Simulation summary

HfTa2Nb2N5 [No. 166]
functional: DFT (PBEsol)
density of states within about 0.2 eV of the Fermi level: 0.405 states/eV per atom

zinc-blende FeO
functional: DFT (PBEsol)
remark: not the ground state
density of states within about 0.2 eV of the Fermi level: 0.960 states/eV per atom
mean Fermi velocity: 1.772 10⁵ m/s
spin polarisation near the Fermi level: -74.75 %
largest spin moment on one atom: 3.311 μB
experiment: FeO (Fm-3m): ordered moment = 4.03 μB (for Fe, for the composition Fe₀.₉₉O, at 8 K, by neutron diffraction, on a powder)